Relaxed structures from a DFT study of interstitial W in InAs (F-43m)

They can include metastable forms and reference structures, such as a clean host or a free molecule. Learned potentials proposed many of the starting structures, and made any amorphous part.

A periodic cell (As27In27W, charge -2), relaxed in HSE06:
55
Lattice="9.1235 0 -9.1235 0 9.1235 -9.1235 9.1235 9.1235 0" pbc="T T T"
In 15.144 15.248 -18.092
As 13.744 13.579 -16.669
As 10.651 10.749 -16.639
As 16.703 16.733 -16.603
In 6.16 9.131 -15.048
In 12.353 14.843 -14.887
As 10.669 7.642 -13.71
As 13.865 10.51 -13.685
As 16.824 13.598 -13.698
As 7.689 10.754 -13.639
As 13.515 16.908 -13.627
As 10.51 13.517 -13.073
In 15.223 15.087 -12.318
In 9.186 9.173 -12.133
In 12.556 12.039 -12.064
W 12.558 14.801 -12.131
As 10.84 16.512 -11.669
As 7.606 7.551 -10.758
As 10.661 4.581 -10.652
As 4.505 10.708 -10.674
As 13.707 7.587 -10.614
As 17.008 10.383 -10.573
As 10.806 10.59 -10.599
As 7.434 13.683 -10.507
As 13.51 13.869 -10.088
In 6.053 9.078 -9.274
In 15.31 12.011 -9.277
In 9.177 12.15 -9.217
In 11.476 15.869 -9.193
In 12.156 3.072 -9.093
In 9.128 6.128 -9.11
In 12.178 9.01 -8.971
In 0.337 8.823 -8.93
As 4.418 7.64 -7.795
As 10.603 13.816 -7.764
As 7.61 4.499 -7.681
As 7.657 10.543 -7.747
As 13.784 10.59 -7.588
As 10.792 7.346 -7.434
In 5.933 6.029 -6.352
In 12.207 12.287 -6.331
In 9.172 9.002 -6.184
In 0.026 6.048 -6.063
In 3.095 9.175 -6.101
In 6.221 12.055 -6.109
In 9.245 3.256 -5.998
As 10.495 10.889 -4.877
As 7.412 7.586 -4.814
As 4.533 4.58 -4.641
In 2.962 0.461 -3.318
In 8.645 6.01 -3.159
In 6.048 3.083 -3.056
In 3.055 6.11 -3.066
In 0.03 2.987 -2.994
In 6.219 9.042 -2.993

A periodic cell (As27In27W, charge +6), relaxed in HSE06:
55
Lattice="9.1235 0 -9.1235 0 9.1235 -9.1235 9.1235 9.1235 0" pbc="T T T"
As 13.735 13.617 -16.757
As 10.748 10.594 -16.725
As 16.745 16.591 -16.736
As 10.688 7.543 -13.668
As 13.751 10.586 -13.732
As 16.776 13.627 -13.715
As 7.635 10.594 -13.602
As 10.793 13.778 -13.566
As 13.608 16.594 -13.578
In 6.389 6.116 -12.157
In 9.206 9.052 -12.175
In 12.209 11.884 -12.152
W 12.194 15.164 -12.166
As 13.605 13.784 -10.755
As 10.783 16.595 -10.754
As 10.674 4.522 -10.663
As 13.684 7.533 -10.676
As 16.736 10.586 -10.747
As 7.685 7.646 -10.563
As 10.633 10.586 -10.604
As 4.649 10.655 -10.585
As 7.607 13.619 -10.62
In 9.186 6.014 -9.165
In 12.195 9.034 -9.182
In 6.152 9.151 -9.083
In 9.16 12.155 -9.126
In 8.978 0.122 -8.968
In 6.253 2.834 -8.984
In 3.081 6.118 -8.847
As 10.595 7.625 -7.653
As 7.62 4.59 -7.615
As 13.62 10.587 -7.621
As 7.641 10.684 -7.596
As 10.65 13.629 -7.582
As 4.671 7.648 -7.548
In 12.2 6.11 -6.353
In 6.27 0.122 -6.25
In 8.99 2.841 -6.243
In 3.079 3.04 -6.059
In 9.121 9.132 -6.115
In 6.107 12.155 -6.081
In 6.071 6.015 -6.048
In 0.068 6.058 -6.044
In 3.053 9.051 -6.031
As 4.574 4.524 -4.557
As 7.584 7.625 -4.641
As 10.619 10.645 -4.62
In 6.079 3.047 -3.057
In 3.077 0.251 -3.039
In 0.052 3.038 -3.039
In 3.06 6.019 -3.05
In 8.885 6.11 -3.036
In 6.049 9.033 -3.046
In 6.059 6.049 -0.053
In 3.049 3.043 -0.035

A periodic cell (As27In27W, charge -1, net moment 3 μB), relaxed in HSE06 with forces of up to 0.14 eV/Å left:
55
Lattice="9.1235 0 -9.1235 0 9.1235 -9.1235 9.1235 9.1235 0" pbc="T T T"
As 10.763 10.511 -16.852
As 13.652 13.665 -16.752
As 16.677 16.724 -16.719
In 9.184 11.913 -15.407
In 15.006 18.027 -15.134
As 10.623 7.638 -13.733
As 7.247 10.629 -13.703
As 13.708 10.634 -13.682
As 10.583 13.482 -13.729
As 16.714 13.68 -13.738
As 13.488 16.51 -13.665
In 9.109 9.297 -12.305
In 9.072 15.062 -12.254
In 15.168 15.16 -12.183
In 12.061 18.116 -12.153
In 15.237 9.165 -12.118
In 12.232 12.202 -12.142
In 5.939 12.106 -12.022
As 10.673 4.555 -10.781
As 7.572 7.709 -10.835
As 10.679 10.656 -10.657
As 16.826 10.667 -10.694
As 10.568 16.551 -10.655
As 13.687 7.649 -10.632
As 4.426 10.534 -10.618
As 7.553 13.638 -10.635
As 13.82 13.603 -10.578
In 9.083 6.142 -9.391
In 6.073 9.091 -9.167
In 12.191 15.098 -9.154
In 9.107 18.183 -9.164
In 6.522 3.208 -9.065
In 15.183 6.08 -9.133
In 9.112 12.129 -9.14
In 12.251 9.233 -9.049
As 4.523 7.581 -7.665
As 10.633 7.586 -7.737
As 7.585 10.593 -7.628
As 10.631 13.637 -7.604
As 13.777 10.716 -7.412
As 8.136 5.146 -7.176
W 6.519 3.272 -6.409
In 11.975 5.963 -6.153
In 9.065 8.975 -6.152
In 6.021 6.192 -6.088
In 3.099 9.101 -6.091
In 6.07 12.139 -6.119
In 9.122 15.209 -6.127
In 12.045 12.058 -6.033
As 4.56 4.465 -4.608
As 10.553 10.491 -4.583
As 7.547 7.594 -4.5
In 3.09 6.141 -3.11
In 9.147 12.143 -3.15
In 3.016 3.061 -0.058

A periodic cell (As27In27W, charge +5, net moment 1 μB), relaxed in HSE06:
55
Lattice="9.1235 0 -9.1235 0 9.1235 -9.1235 9.1235 9.1235 0" pbc="T T T"
As 13.732 13.615 -16.763
As 10.732 10.617 -16.714
As 16.748 16.625 -16.735
As 10.68 7.552 -13.674
As 13.748 10.58 -13.731
As 16.778 13.626 -13.712
As 7.648 10.622 -13.623
As 10.782 13.733 -13.576
As 13.632 16.573 -13.618
In 6.358 6.104 -12.166
In 9.183 9.062 -12.182
In 12.201 11.883 -12.158
W 12.192 15.152 -12.168
As 13.607 13.731 -10.756
As 10.674 4.525 -10.662
As 13.691 7.545 -10.667
As 16.73 10.61 -10.721
As 10.745 16.574 -10.727
As 7.671 7.632 -10.579
As 4.631 10.634 -10.603
As 10.632 10.58 -10.607
As 7.602 13.616 -10.623
In 9.177 6.02 -9.159
In 12.202 9.05 -9.162
In 6.146 9.145 -9.089
In 9.159 12.153 -9.125
In 9.01 0.13 -8.988
In 6.212 2.921 -9.021
In 3.075 6.107 -8.877
As 7.627 4.588 -7.608
As 4.658 7.634 -7.56
As 10.604 7.617 -7.647
As 13.642 10.608 -7.624
As 7.64 10.673 -7.596
As 10.653 13.628 -7.58
In 12.204 6.101 -6.337
In 6.252 0.13 -6.222
In 9.061 2.942 -6.179
In 3.08 3.029 -6.058
In 6.079 6.02 -6.056
In 0.057 6.063 -6.057
In 3.047 9.059 -6.051
In 9.127 9.129 -6.108
In 6.106 12.153 -6.081
As 4.576 4.527 -4.557
As 7.593 7.616 -4.629
As 10.635 10.63 -4.603
In 6.078 3.031 -3.058
In 3.075 0.18 -3.04
In 0.051 3.028 -3.036
In 3.061 6.032 -3.048
In 8.906 6.099 -3.03
In 6.069 9.049 -3.038
In 3.049 3.028 -0.036
In 6.075 6.057 -0.039

A periodic cell (As27In27W, charge +4), relaxed in HSE06:
55
Lattice="9.1235 0 -9.1235 0 9.1235 -9.1235 9.1235 9.1235 0" pbc="T T T"
As 13.706 13.659 -16.752
As 10.687 10.685 -16.694
As 16.721 16.716 -16.718
In 9.127 6.113 -15.18
In 12.13 9.104 -15.186
In 15.198 12.182 -15.197
As 10.64 7.599 -13.668
As 13.718 10.603 -13.722
As 16.744 13.661 -13.702
As 7.615 10.682 -13.624
As 13.618 16.596 -13.635
As 10.759 13.748 -13.55
In 6.284 6.12 -12.164
In 12.154 6.095 -12.153
In 9.122 9.102 -12.177
In 12.16 11.901 -12.155
W 12.152 15.189 -12.154
In 9.143 3.065 -12.144
In 15.188 9.107 -12.132
As 13.549 13.728 -10.761
As 16.699 10.678 -10.68
As 10.665 16.59 -10.686
As 10.645 4.575 -10.648
As 7.619 7.646 -10.584
As 13.671 7.599 -10.643
As 10.592 10.602 -10.595
As 4.577 10.654 -10.604
As 7.557 13.652 -10.605
In 12.145 3.066 -9.146
In 9.131 6.058 -9.138
In 15.186 6.117 -9.127
In 12.178 9.103 -9.126
In 6.093 9.159 -9.091
In 9.117 12.18 -9.113
In 9.029 0.172 -9.01
In 6.138 3.027 -9.036
In 3.017 6.119 -8.892
As 7.592 4.62 -7.588
As 4.6 7.647 -7.564
As 10.58 7.646 -7.628
As 7.596 10.683 -7.591
As 13.624 10.67 -7.604
As 10.607 13.655 -7.557
In 12.176 6.129 -6.304
In 6.179 0.168 -6.164
In 9.062 3.042 -6.126
In 9.099 9.158 -6.088
In 3.043 3.059 -6.034
In 6.045 6.062 -6.049
As 7.561 7.645 -4.604
As 10.609 10.651 -4.571
As 4.537 4.573 -4.537
In 3.03 0.151 -3.02
In 6.037 3.059 -3.042
In 8.883 6.12 -3.013

A periodic cell (As27In27W, charge +2), relaxed in HSE06:
55
Lattice="9.1235 0 -9.1235 0 9.1235 -9.1235 9.1235 9.1235 0" pbc="T T T"
As 10.608 10.633 -16.784
As 13.634 13.66 -16.805
As 16.656 16.689 -16.819
In 15.227 18.222 -15.25
In 9.277 12.104 -15.086
As 10.589 7.544 -13.773
As 13.604 10.634 -13.775
As 16.647 13.667 -13.785
As 7.589 10.641 -13.735
As 10.697 13.77 -13.665
As 13.692 16.737 -13.705
In 9.102 9.088 -12.254
In 6.128 6.107 -12.219
In 15.021 9.066 -12.236
In 12.154 12.186 -12.215
As 13.568 7.441 -10.785
As 10.531 4.459 -10.722
As 7.602 7.613 -10.671
As 4.535 10.641 -10.697
As 10.604 10.646 -10.743
As 7.551 13.663 -10.719
As 10.645 16.735 -10.676
As 16.584 10.623 -10.633
As 13.735 13.65 -10.639
W 14.328 11.291 -10.026
In 12.128 9.068 -9.319
In 9.294 6.231 -9.234
In 6.052 9.132 -9.18
In 9.063 12.138 -9.214
In 12.121 15.211 -9.129
In 6.712 3.628 -8.547
As 13.735 10.614 -7.767
As 4.554 7.595 -7.655
As 7.565 10.638 -7.669
As 10.57 13.664 -7.706
As 10.732 7.691 -7.609
As 8.107 5.08 -7.127
In 2.973 9.077 -6.157
In 6.019 12.139 -6.171
In 12.061 12.124 -6.236
In 9.056 15.19 -6.174
In 12.216 6.092 -6.13
In 9.086 9.156 -6.147
In 5.994 6.229 -5.95
As 4.514 4.462 -4.697
As 10.621 10.628 -4.618
As 7.616 7.691 -4.505
In 2.922 5.922 -3.185
In 8.996 12.12 -3.18
In 6.043 3.026 -3.106
In 12.153 9.127 -3.083
In 9.098 6.087 -3.026
In 2.999 3.024 -0.068
In 6.023 6.046 -0.082
In 9.087 9.089 -0.021

A periodic cell (As27In27W, charge +2, net moment 2 μB), relaxed in HSE06:
55
Lattice="9.1235 0 -9.1235 0 9.1235 -9.1235 9.1235 9.1235 0" pbc="T T T"
As 10.603 10.628 -16.794
As 13.638 13.659 -16.797
As 16.661 16.682 -16.818
In 9.266 12.093 -15.096
As 10.592 7.559 -13.768
As 13.628 10.623 -13.766
As 16.673 13.656 -13.786
As 7.572 10.633 -13.748
As 10.692 13.755 -13.666
As 13.684 16.739 -13.716
In 9.086 9.087 -12.251
In 12.125 12.15 -12.238
In 15.23 15.194 -12.243
As 10.586 4.51 -10.712
As 13.617 7.529 -10.744
As 7.574 7.595 -10.692
As 4.536 10.641 -10.698
As 10.6 10.626 -10.725
As 16.631 10.627 -10.714
As 13.71 13.637 -10.658
As 7.562 13.66 -10.716
As 10.637 16.736 -10.678
W 14.299 11.271 -10.042
In 9.256 6.22 -9.24
In 6.052 9.124 -9.184
In 12.103 9.061 -9.239
In 9.071 12.138 -9.206
In 12.117 15.187 -9.139
In 6.671 3.639 -8.582
As 4.539 7.591 -7.668
As 7.562 10.635 -7.674
As 13.645 10.622 -7.717
As 10.576 13.657 -7.686
As 10.683 7.654 -7.604
As 8.089 5.044 -7.148
In 2.981 9.084 -6.158
In 15.216 9.091 -6.151
In 6.028 12.137 -6.166
In 12.088 12.169 -6.172
In 9.071 15.188 -6.165
In 12.207 6.091 -6.132
In 9.086 9.163 -6.146
In 5.991 6.214 -5.988
As 4.524 4.508 -4.648
As 7.624 7.649 -4.557
As 10.62 10.636 -4.61
In 6.049 3.023 -3.101
In 2.965 6.004 -3.147
In 5.994 9.065 -3.135
In 12.149 9.132 -3.083
In 9.058 12.171 -3.143
In 9.097 6.089 -3.033
In 3.005 3.022 -0.063
In 6.026 6.04 -0.082
In 9.071 9.089 -0.028

A periodic cell (As27In27W, charge +1, net moment 1 μB), relaxed in HSE06 with forces of up to 0.11 eV/Å left:
55
Lattice="9.1235 0 -9.1235 0 9.1235 -9.1235 9.1235 9.1235 0" pbc="T T T"
As 10.592 10.552 -16.74
As 13.678 13.69 -16.71
As 16.762 16.724 -16.695
In 6.137 9.035 -15.143
As 10.539 13.622 -13.805
As 10.676 7.608 -13.682
As 13.674 10.624 -13.739
As 16.741 13.679 -13.704
As 13.638 16.715 -13.698
As 7.194 10.861 -13.571
In 9.1 9.26 -12.308
In 12.11 12.16 -12.283
In 15.219 15.219 -12.21
In 3.03 9.098 -12.129
In 5.966 11.998 -11.537
As 7.603 7.685 -10.75
As 16.752 10.56 -10.795
As 13.612 13.703 -10.777
As 10.719 4.568 -10.738
As 13.734 7.603 -10.682
As 10.628 10.679 -10.702
As 10.564 16.641 -10.725
As 7.635 13.701 -10.5
As 4.356 10.441 -10.301
In 15.278 12.222 -9.462
In 9.282 6.269 -9.317
In 12.199 9.187 -9.236
In 12.126 15.189 -9.185
In 15.194 6.125 -9.071
In 9.178 12.14 -9.065
In 12.048 3.091 -9.009
In 6.135 9.012 -9.016
As 7.701 4.531 -7.908
As 4.519 7.511 -7.609
As 10.717 7.672 -7.644
As 7.619 10.625 -7.581
As 13.852 10.737 -7.58
As 10.692 13.678 -7.571
W 6.213 3.127 -6.353
In 9.053 2.922 -6.188
In 6.018 5.958 -6.202
In 0.041 6.076 -6.061
In 12.12 6.064 -6.104
In 3.049 9.091 -6.117
In 9.121 9.074 -6.096
In 6.086 12.16 -6.09
In 3.026 3.086 -5.998
As 7.554 7.483 -4.689
As 10.664 10.585 -4.58
As 4.821 4.185 -4.421
In 3.189 6.069 -3.152
In 6.085 9.054 -3.173
In 9.033 5.983 -3.118
In 9.165 12.16 -3.092
In 9.097 9.08 -0.066

A periodic cell (As27In27W, charge +1, net moment 5 μB), relaxed in HSE06:
55
Lattice="9.1235 0 -9.1235 0 9.1235 -9.1235 9.1235 9.1235 0" pbc="T T T"
As 10.643 10.611 -16.756
As 13.683 13.657 -16.742
As 16.714 16.705 -16.749
In 9.191 12.16 -15.254
In 12.162 15.159 -15.221
In 15.17 18.136 -15.202
As 10.641 7.577 -13.736
As 7.531 10.62 -13.686
As 13.684 10.617 -13.708
As 10.644 13.659 -13.689
As 16.716 13.66 -13.715
As 13.643 16.675 -13.671
In 9.161 9.102 -12.185
In 12.175 12.138 -12.191
In 9.116 15.172 -12.18
In 15.203 15.167 -12.19
In 12.135 18.21 -12.164
In 6.053 12.119 -12.062
As 10.692 4.513 -10.72
As 7.584 7.605 -10.702
As 13.706 7.582 -10.663
As 10.646 10.64 -10.662
As 16.729 10.616 -10.67
As 13.671 13.666 -10.67
As 4.524 10.577 -10.622
As 7.603 13.667 -10.645
As 10.618 16.69 -10.648
In 9.274 6.191 -9.295
In 12.167 9.103 -9.166
In 15.24 12.175 -9.21
In 6.082 9.086 -9.122
In 3.042 12.144 -9.126
In 9.107 12.131 -9.136
In 6.077 15.177 -9.13
In 12.157 15.176 -9.145
As 7.711 4.698 -7.728
As 4.535 7.577 -7.628
As 10.675 7.604 -7.601
As 7.591 10.612 -7.62
As 13.669 10.641 -7.556
As 10.613 13.673 -7.638
W 6.277 3.143 -6.283
In 6.087 6.133 -6.117
In 3.042 9.112 -6.105
In 9.089 9.084 -6.104
In 6.076 12.136 -6.102
In 12.028 12.127 -6.084
In 9.101 15.184 -6.109
As 4.563 4.46 -4.597
As 7.597 7.574 -4.559
As 10.593 10.578 -4.554
In 3.062 6.098 -3.083
In 6.08 9.113 -3.063
In 9.1 12.147 -3.07
In 9.108 9.105 -0.012

A periodic cell (As27In27W, charge +3, net moment 1 μB), relaxed in HSE06:
55
Lattice="9.1235 0 -9.1235 0 9.1235 -9.1235 9.1235 9.1235 0" pbc="T T T"
As 10.686 10.7 -16.686
As 13.709 13.67 -16.735
As 16.717 16.768 -16.714
In 9.108 6.122 -15.198
In 15.19 12.162 -15.188
As 10.63 7.591 -13.674
As 13.737 10.528 -13.741
As 16.727 13.676 -13.704
As 13.659 16.654 -13.683
As 7.625 10.703 -13.63
As 10.833 13.714 -13.472
In 12.155 6.099 -12.15
In 9.087 9.078 -12.181
In 12.145 11.787 -12.162
W 12.158 15.362 -12.15
In 9.13 3.081 -12.147
In 6.212 6.084 -12.141
As 13.469 13.692 -10.844
As 16.689 10.698 -10.673
As 10.627 16.656 -10.651
As 10.64 4.582 -10.641
As 7.592 7.617 -10.595
As 13.679 7.593 -10.631
As 10.568 10.527 -10.57
As 4.584 10.679 -10.606
As 7.578 13.67 -10.601
In 6.085 3.078 -9.089
In 12.152 3.079 -9.135
In 9.119 6.064 -9.123
In 15.205 6.123 -9.107
In 12.183 9.078 -9.089
In 6.085 9.152 -9.099
In 9.123 12.162 -9.117
In 9.047 0.191 -9.029
In 3.045 6.082 -8.971
As 7.595 4.587 -7.587
As 4.589 7.618 -7.591
As 10.594 7.615 -7.598
As 7.598 10.667 -7.588
As 13.625 10.697 -7.615
As 10.603 13.678 -7.579
In 12.146 6.077 -6.228
In 6.152 0.193 -6.143
In 9.118 3.086 -6.077
In 6.061 6.065 -6.063
In 3.002 9.075 -6.093
In 9.11 9.148 -6.076
In 3.032 3.083 -6.05
As 7.586 7.618 -4.591
As 10.609 10.679 -4.573
As 4.542 4.584 -4.542
In 3.038 0.176 -3.027
In 6.055 3.08 -3.038
In 8.959 6.081 -3.04
In 6.096 9.082 -3.001

A periodic cell (As27In27W, charge +3, net moment 3 μB), relaxed in HSE06:
55
Lattice="9.1235 0 -9.1235 0 9.1235 -9.1235 9.1235 9.1235 0" pbc="T T T"
As 10.684 10.684 -16.689
As 13.706 13.668 -16.73
As 16.715 16.725 -16.716
In 9.122 6.1 -15.186
In 15.195 12.154 -15.194
As 10.633 7.591 -13.673
As 13.718 10.565 -13.722
As 16.726 13.672 -13.706
As 13.659 16.699 -13.679
As 7.623 10.688 -13.626
As 10.756 13.701 -13.551
In 9.128 3.085 -12.154
In 12.155 6.092 -12.152
In 9.109 9.083 -12.168
In 12.148 11.888 -12.16
In 6.211 6.079 -12.145
W 12.169 15.363 -12.138
As 13.552 13.677 -10.758
As 16.689 10.681 -10.681
As 10.64 4.576 -10.641
As 7.599 7.618 -10.604
As 13.675 7.592 -10.634
As 10.586 10.564 -10.59
As 4.588 10.682 -10.598
As 7.579 13.669 -10.601
As 10.63 16.7 -10.649
In 6.113 3.046 -9.064
In 12.155 3.083 -9.13
In 9.128 6.078 -9.133
In 15.188 6.099 -9.121
In 6.086 9.139 -9.098
In 12.168 9.083 -9.113
In 9.115 12.155 -9.112
In 9.023 0.166 -9.013
In 3.04 6.083 -8.97
As 7.596 4.606 -7.588
As 4.582 7.62 -7.581
As 10.599 7.618 -7.608
As 7.595 10.653 -7.59
As 13.624 10.678 -7.615
As 10.604 13.673 -7.582
In 6.172 0.167 -6.161
In 12.148 6.08 -6.221
In 3.029 3.085 -6.053
In 9.092 3.059 -6.1
In 6.053 6.078 -6.053
In 3.015 9.083 -6.073
In 9.106 9.135 -6.08
As 7.581 7.617 -4.583
As 10.601 10.681 -4.582
As 4.544 4.577 -4.543
In 3.035 0.206 -3.027
In 6.057 3.084 -3.03
In 8.968 6.076 -3.038
In 6.074 9.084 -3.017

A periodic cell (As27In27W, charge +4, net moment 2 μB), relaxed in DD-RSH-CAM:
55
Lattice="9.1235 0 -9.1235 0 9.1235 -9.1235 9.1235 9.1235 0" pbc="T T T"
As 10.711 10.67 -16.697
As 13.717 13.665 -16.739
As 16.726 16.708 -16.73
In 9.136 6.1 -15.194
In 15.196 12.157 -15.197
As 13.744 10.528 -13.751
As 10.649 7.569 -13.675
As 16.731 13.67 -13.716
As 13.64 16.675 -13.656
As 7.633 10.669 -13.619
As 10.814 13.689 -13.518
In 9.137 3.082 -12.162
In 9.121 9.055 -12.181
In 12.159 11.792 -12.171
W 12.17 15.335 -12.161
In 6.246 6.079 -12.134
As 13.512 13.676 -10.822
As 13.678 7.567 -10.654
As 16.699 10.662 -10.713
As 10.68 16.675 -10.688
As 10.646 4.564 -10.648
As 7.609 7.623 -10.59
As 10.583 10.529 -10.583
As 4.611 10.69 -10.596
As 7.599 13.664 -10.614
In 6.134 3.006 -9.068
In 12.161 3.08 -9.139
In 9.138 6.056 -9.14
In 15.196 6.097 -9.14
In 12.183 9.05 -9.125
In 6.105 9.156 -9.097
In 9.136 12.156 -9.13
In 9.023 0.176 -9.012
In 3.078 6.072 -8.959
As 7.603 4.59 -7.599
As 4.613 7.622 -7.593
As 10.592 7.619 -7.613
As 7.608 10.681 -7.597
As 13.616 10.662 -7.63
As 10.616 13.669 -7.596
In 12.142 6.075 -6.254
In 6.195 0.176 -6.189
In 9.091 3.023 -6.118
In 3.044 3.082 -6.067
In 6.064 6.056 -6.063
In 3.019 9.052 -6.083
In 9.109 9.152 -6.098
As 4.555 4.564 -4.556
As 7.596 7.618 -4.614
As 10.602 10.689 -4.604
In 8.961 6.078 -3.064
In 3.049 0.242 -3.038
In 6.069 3.081 -3.045
In 3.039 6.063 -3.04
In 6.082 9.052 -3.026

A periodic cell (As27In27W, charge +2, net moment 2 μB), relaxed in DD-RSH-CAM:
55
Lattice="9.1235 0 -9.1235 0 9.1235 -9.1235 9.1235 9.1235 0" pbc="T T T"
As 10.606 10.627 -16.808
As 13.646 13.665 -16.803
As 16.67 16.689 -16.81
In 9.261 12.074 -15.099
As 10.593 7.575 -13.765
As 7.547 10.633 -13.754
As 13.636 10.61 -13.774
As 16.671 13.655 -13.791
As 10.695 13.725 -13.661
As 13.673 16.726 -13.719
In 9.055 9.081 -12.258
In 12.129 12.11 -12.225
In 15.211 15.172 -12.248
As 10.604 4.542 -10.71
As 7.551 7.581 -10.7
As 13.641 7.58 -10.722
As 4.529 10.643 -10.703
As 10.574 10.609 -10.726
As 16.649 10.653 -10.708
As 7.553 13.665 -10.71
As 10.638 16.723 -10.681
As 13.721 13.6 -10.642
W 14.3 11.231 -10.048
In 9.247 6.229 -9.242
In 6.04 9.12 -9.193
In 12.087 9.08 -9.215
In 9.059 12.135 -9.205
In 12.115 15.169 -9.145
In 6.678 3.618 -8.591
As 4.535 7.581 -7.681
As 7.554 10.625 -7.678
As 13.647 10.649 -7.71
As 10.567 13.654 -7.688
As 10.679 7.646 -7.589
As 8.096 5.037 -7.147
In 2.981 9.082 -6.173
In 15.193 9.088 -6.159
In 6.028 12.136 -6.171
In 12.092 12.198 -6.155
In 9.078 15.195 -6.159
In 12.196 6.068 -6.129
In 9.092 9.173 -6.144
In 5.998 6.218 -5.999
As 4.528 4.539 -4.634
As 7.647 7.638 -4.563
As 10.626 10.646 -4.607
In 6.042 3.033 -3.1
In 2.988 6.057 -3.128
In 6.032 9.078 -3.15
In 12.146 9.125 -3.085
In 9.079 12.2 -3.14
In 9.104 6.067 -3.036
In 3.008 3.033 -0.067
In 6.031 6.056 -0.077
In 9.072 9.087 -0.04

A periodic cell (As27In27W, charge +1, net moment 3 μB), relaxed in DD-RSH-CAM with forces of up to 0.13 eV/Å left:
55
Lattice="9.1235 0 -9.1235 0 9.1235 -9.1235 9.1235 9.1235 0" pbc="T T T"
As 10.647 10.613 -16.738
As 13.669 13.67 -16.736
As 16.713 16.686 -16.749
In 9.234 12.202 -15.242
In 15.145 18.02 -15.164
As 10.657 7.58 -13.737
As 13.688 10.635 -13.713
As 7.467 10.672 -13.729
As 16.721 13.672 -13.721
As 10.655 13.681 -13.643
As 13.601 16.633 -13.632
In 9.164 9.158 -12.249
In 12.203 12.155 -12.175
In 15.217 15.168 -12.185
In 6.04 12.161 -12.06
In 9.124 15.202 -12.141
In 12.133 18.22 -12.131
As 10.688 4.516 -10.735
As 13.703 7.572 -10.696
As 7.584 7.657 -10.75
As 16.73 10.629 -10.683
As 10.649 10.653 -10.683
As 13.696 13.689 -10.652
As 4.521 10.608 -10.615
As 7.613 13.677 -10.63
As 10.624 16.708 -10.597
In 9.191 6.144 -9.335
In 6.189 3.112 -9.236
In 12.158 9.09 -9.213
In 12.145 3.037 -9.12
In 3.054 6.062 -9.117
In 6.098 9.116 -9.136
In 18.207 9.134 -9.114
In 9.125 12.136 -9.133
As 10.634 7.583 -7.664
As 7.755 4.716 -7.565
As 4.575 7.594 -7.63
As 7.604 10.628 -7.615
As 10.633 13.668 -7.628
As 13.522 10.508 -7.406
W 6.233 2.791 -6.543
In 12.116 6.052 -6.123
In 6.126 6.162 -6.09
In 3.063 9.109 -6.106
In 9.117 9.087 -6.124
In 6.079 12.152 -6.107
In 9.121 15.186 -6.111
In 11.992 12.13 -6.014
As 4.637 4.466 -4.67
As 7.63 7.61 -4.535
As 10.572 10.569 -4.516
In 3.094 6.053 -3.131
In 6.079 9.127 -3.07
In 9.089 12.153 -3.069
In 6.06 6.057 -0.014

A periodic cell (As27In27W, charge +1, net moment 1 μB), relaxed in DD-RSH-CAM with forces of up to 0.10 eV/Å left:
55
Lattice="9.1235 0 -9.1235 0 9.1235 -9.1235 9.1235 9.1235 0" pbc="T T T"
In 15.238 15.232 -18.205
As 13.732 13.616 -16.765
As 10.681 10.706 -16.688
As 16.728 16.815 -16.724
In 18.217 15.229 -15.242
In 9.227 12.296 -15.147
As 13.816 16.629 -13.842
As 10.635 7.57 -13.701
As 13.729 10.52 -13.733
As 7.684 10.733 -13.657
As 16.747 13.631 -13.746
As 10.863 13.784 -13.474
In 6.176 6.045 -12.223
In 9.098 9.07 -12.194
In 12.159 11.874 -12.17
W 12.16 15.638 -12.177
As 13.454 13.773 -10.856
As 10.644 4.557 -10.658
As 7.593 7.565 -10.656
As 16.647 10.734 -10.67
As 13.697 7.571 -10.629
As 10.597 10.518 -10.599
As 4.597 10.652 -10.637
As 7.582 13.631 -10.579
As 10.505 16.632 -10.503
In 15.112 12.305 -9.172
In 9.077 0.198 -9.097
In 9.115 6.054 -9.135
In 6.072 9.079 -9.144
In 12.192 9.075 -9.092
In 9.122 12.093 -9.107
In 2.974 6.071 -8.992
As 7.608 4.55 -7.601
As 4.577 7.569 -7.6
As 10.629 7.569 -7.613
As 7.609 10.56 -7.6
As 13.653 10.706 -7.642
As 10.599 13.618 -7.563
In 12.229 6.065 -6.223
In 6.134 0.197 -6.099
In 6.09 6.053 -6.076
In 3.018 9.072 -6.115
In 9.148 9.077 -6.053
In 6.091 12.092 -6.097
In 3.034 3.036 -6.047
As 4.56 4.558 -4.553
As 7.607 7.568 -4.556
As 10.629 10.636 -4.553
In 3.055 0.104 -3.025
In 0.001 3.051 -3.049
In 6.086 3.058 -3.038
In 9.014 6.049 -2.981
In 3.043 6.082 -3.04
In 6.108 9.075 -3.011
In 3.047 3.041 -0.034

A periodic cell (As27In27W, charge +1, net moment 3 μB), relaxed in DD-RSH-CAM with forces of up to 0.17 eV/Å left:
55
Lattice="9.1235 0 -9.1235 0 9.1235 -9.1235 9.1235 9.1235 0" pbc="T T T"
In 15.241 15.219 -18.214
As 13.736 13.612 -16.767
As 10.679 10.702 -16.685
As 16.727 16.8 -16.726
In 9.174 12.248 -15.165
In 18.215 15.219 -15.235
As 13.854 16.602 -13.859
As 10.631 7.571 -13.701
As 13.707 10.567 -13.71
As 7.656 10.704 -13.652
As 16.764 13.611 -13.737
As 10.773 13.756 -13.561
In 6.214 6.053 -12.237
In 12.166 6.086 -12.164
In 9.118 9.085 -12.183
In 12.17 11.985 -12.159
W 12.145 15.652 -12.187
As 13.562 13.767 -10.764
As 10.646 4.564 -10.652
As 16.672 10.704 -10.678
As 7.606 7.583 -10.649
As 13.7 7.57 -10.628
As 4.577 10.65 -10.634
As 10.624 10.568 -10.619
As 7.569 13.611 -10.591
As 10.473 16.602 -10.475
In 15.157 12.251 -9.164
In 9.092 0.172 -9.096
In 9.122 6.069 -9.132
In 6.067 9.091 -9.14
In 12.186 9.085 -9.111
In 9.119 12.099 -9.108
In 2.969 6.054 -8.987
As 7.603 4.562 -7.604
As 4.561 7.583 -7.6
As 10.639 7.58 -7.612
As 7.608 10.564 -7.598
As 13.65 10.703 -7.647
As 10.595 13.613 -7.559
In 12.233 6.055 -6.224
In 6.116 0.172 -6.109
In 6.079 6.069 -6.081
In 3.022 9.085 -6.093
In 9.152 9.088 -6.054
In 6.092 12.099 -6.092
In 3.037 3.043 -6.05
As 4.559 4.565 -4.557
As 7.595 7.581 -4.563
As 10.646 10.638 -4.555
In 3.053 0.089 -3.027
In 0.022 3.043 -3.045
In 6.065 3.048 -3.04
In 8.987 6.054 -2.973
In 6.09 9.084 -3.022
In 3.044 3.048 -0.029
